| compound | symmetry | case | theory | remark | result | observed |
|---|---|---|---|---|---|---|
| Li2TaNbO6 | R3 | - | GGA-PBEsol | - | computed electronic band gap 4.11 eV | - |
| ordered WSe1.5S0.5 | Cm, No. 8 | - | optB88-vdW | - | harmonic average of the effective mass of holes over crystal directions 0.839 m₀ | - |
| Pb2CaCl6 | I4/mmm | - | GGA-PBE | - | computed electronic band gap 2.46 eV | - |
| In2GaAlO6 | Cm | +3% biaxial strain in the (001) plane | GGA-PBE | - | strain energy 11.93 meV atom⁻¹; average in-plane stress (tensile positive) 5.420 GPa | - |
| CrSBr | Pmmn, No. 59 | at a pressure of 2 GPa | rev-vdW-DF2 | - | cell parameter a 3.499 Å; b 4.688 Å; c 7.553 Å; mass per unit volume 4.395 g/cm3; average nearest-neighbour interatomic distance 2.410 Å; shortest Cr nearest-neighbour distance 2.371 Å | CrSBr (Pmmn): a = 3.513, b = 4.746, c = 7.917 Å (single crystal, 15 K, synchrotron single-crystal X-ray diffraction, on the paper's own axes); CrSBr (Pmmn) at ambient pressure: density = 4.099 g/cm³ (single crystal, 294 K, X-ray density, single-crystal X-ray diffraction) |
| Ti2BiNaO6 | Fm-3m, No. 225 | - | GGA-PBEsol | - | formation energy -2.43 eV atom⁻¹ | - |
| ordered Mg0.25Hg0.75S0.5Se0.5 | Amm2, No. 38 | - | GGA-PBEsol | - | volume 26.5 Å³/atom | - |
| ordered In0.2Ga0.6Al0.2P | R3m, No. 160 | (0001) biaxial strain, ε∥ = +2.25%, ε⊥ = 0 | GGA-PBEsol | without LO-TO splitting | highest Γ-point phonon frequency 434 cm^-1 | - |